Simulation summary

## HgBiO₂ (P6₃/mmc)
PBE+D3(BJ) results
formation energy: -0.62 eV/atom

## Ge₁₅C (Amm2)
SevenNet-0 (machine-learned potential) results
formation energy: 0.15 eV/atom

## HfZrO₄ (I4₁/a)
PBEsol results
formation energy: -3.51 eV/atom

## NbTeSe, 2D form
PBE results
formation energy: -0.61 eV/atom

## Hf₂ZrNb₂N₅ (R-3m)
r2SCAN results
remark: doubtful: it includes the strain energy of another functional's geometry
formation energy: -1.61 eV/atom

## CsTi₂P₂ (I4/mmm)
PBE results
remark: doubtful: it includes the strain energy of another functional's geometry
formation energy: -0.81 eV/atom

## YTaO4 (P-4m2)
WC results
remark: doubtful: it includes the strain energy of another functional's geometry
formation energy: -3.22 eV/atom
measured: YTaO4 (M' monoclinic, P2/c): formation enthalpy -2067 kJ/mol, or -3.571 eV/atom (powder, 298 K, oxide melt solution calorimetry with literature oxide enthalpies)

## Ga₂Al₂SbAs₃ (P-4m2)
rev-vdW-DF2 results
formation energy: -0.30 eV/atom

## Hf₂Ni (I4/mcm)
SevenNet-l3i5 (machine-learned potential) results
formation energy: -0.36 eV/atom

## Zr₂CN (P-3m1)
r2SCAN+rVV10 results
remark: doubtful: it includes the strain energy of another functional's geometry
formation energy: -1.60 eV/atom

## SrRuO₃ (Cmcm)
MS2 results
remark: doubtful: it includes the strain energy of another functional's geometry
formation energy: -1.92 eV/atom

## PtNiGeSi (Pmc21)
PBEsol results
remark: doubtful: it includes the strain energy of another functional's geometry
formation energy: -0.51 eV/atom